## Fr2K2OBr2 [No. 139]
r²SCAN+D3(BJ)-ATM results
lowest optical phonon at the zone centre (negative if imaginary): 27.80 cm⁻¹
mean electronic relative permittivity: 2.920
long-wavelength refractive index (mean over directions): 1.709

## CuInSiTe4 [No. 82]
PBEsol results
lowest optical phonon at the zone centre (negative if imaginary): 51.77 cm⁻¹

## LiZn2GaO4 [I-42m]
PBEsol results
lowest optical phonon at the zone centre (negative if imaginary): 148.2 cm⁻¹

## Zr2TiHfN4 [No. 156]
PET-OMat-S (machine-learned potential) results
lowest optical phonon at the zone centre (negative if imaginary): 89.30 cm⁻¹

## Co2NiAl [No. 123]
HSE03 results
lowest optical phonon at the zone centre (negative if imaginary): 173.8 cm⁻¹

## BeCu2SiS4 [No. 121], biaxially strained by +3% in the (100) plane, cell otherwise fixed
r²SCAN+D4 results
lowest optical phonon at the zone centre (negative if imaginary): 101.5 cm⁻¹
mean electronic relative permittivity: 6.522
long-wavelength refractive index (mean over directions): 2.554

## ZnSc2SeS3 [Cm]
PBEsol results
lowest optical phonon at the zone centre (negative if imaginary): 72.43 cm⁻¹
mean electronic relative permittivity: 5.861
long-wavelength refractive index (mean over directions): 2.421

## Be2HgZnS4 [Cm]
SevenNet-l3i5 (machine-learned potential) results
lowest optical phonon at the zone centre (negative if imaginary): 43.16 cm⁻¹

## cubic antiperovskite Ca3GeO, P = 4 GPa
PBEsol results
remark: doubtful
lowest optical phonon at the zone centre (negative if imaginary): 120.1 cm⁻¹

## Ti3Mo3PtAl [No. 146]
PET-MAD-S 1.6 (machine-learned potential) results
lowest optical phonon at the zone centre (negative if imaginary): 115.2 cm⁻¹

## Mg4CdSe5 [No. 160]
PBEsol results
lowest optical phonon at the zone centre (negative if imaginary): 28.58 cm⁻¹
mean electronic relative permittivity: 5.217
mean lattice thermal conductivity at 300 K: 6.988 W/(m K)
lattice thermal conductivity across the c axis at 300 K: 8.554 W/(m K)
mean lattice thermal conductivity at 300 K with a single isotope of each element: 7.313 W/(m K)
long-wavelength refractive index (mean over directions): 2.284

## InVO4 [I41/a]
r²SCAN results
lowest optical phonon at the zone centre (negative if imaginary): 131.2 cm⁻¹
mean electronic relative permittivity: 5.313
long-wavelength refractive index (mean over directions): 2.305
birefringence (extraordinary less ordinary index): -0.144

## Ga4SnSb2Se [No. 121]
SevenNet-l3i5+D3(BJ) (machine-learned potential) results
lowest optical phonon at the zone centre (negative if imaginary): 50.22 cm⁻¹

## BaMgAsBr [No. 129], biaxially strained by +2% in the (110) plane, cell otherwise fixed
PBEsol results
lowest optical phonon at the zone centre (negative if imaginary): 34.31 cm⁻¹
mean electronic relative permittivity: 7.282
long-wavelength refractive index (mean over directions): 2.699

## ReInAl2 [No. 139], fixed MnInAl2 cell
PBEsol results
lowest optical phonon at the zone centre (negative if imaginary): 70.61 cm⁻¹

## Ag2CdPbO4 [I-42m]
SevenNet-0 (machine-learned potential) results
lowest optical phonon at the zone centre (negative if imaginary): 40.45 cm⁻¹

## Cs3H2F [No. 71], P = 1.5 GPa
PBEsol results
lowest optical phonon at the zone centre (negative if imaginary): 44.50 cm⁻¹

## WGe2 [No. 139], ε_[100] = +1.5%, uniaxial
PBEsol results
lowest optical phonon at the zone centre (negative if imaginary): 165.8 cm⁻¹

## NiB [Cmcm], -1.5% uniaxial strain along [010]
HISS results
lowest optical phonon at the zone centre (negative if imaginary): 210.9 cm⁻¹

## ZnAlNO [No. 29]
r²SCAN results
lowest optical phonon at the zone centre (negative if imaginary): 126.4 cm⁻¹
mean electronic relative permittivity: 4.107
long-wavelength refractive index (mean over directions): 2.027

## TiPdAu [No. 107]
PET-OMAD-S (machine-learned potential) results
lowest optical phonon at the zone centre (negative if imaginary): 136.7 cm⁻¹

## Au4Ga3 [No. 139]
r²SCAN results
lowest optical phonon at the zone centre (negative if imaginary): 20.32 cm⁻¹

## 4H-SnS2
r²SCAN+D3(BJ) results
lowest optical phonon at the zone centre (negative if imaginary): 26.38 cm⁻¹
mean lattice thermal conductivity at 300 K: 10.89 W/(m K)
lattice thermal conductivity across the c axis at 300 K: 15.35 W/(m K)
lattice thermal conductivity along the c axis at 300 K: 1.966 W/(m K)
mean lattice thermal conductivity at 300 K with a single isotope of each element: 11.13 W/(m K)
expt.: SnS2 (P-3m1): thermal conductivity = 3.45 W/(m K) (nanostructure, 16 nm, in the basal plane, 295 K, microfabricated thermoelectric measurement platform)

## TiTaCr4 [No. 216], -1% equibiaxial strain in (110)
r²SCAN results
lowest optical phonon at the zone centre (negative if imaginary): 178.3 cm⁻¹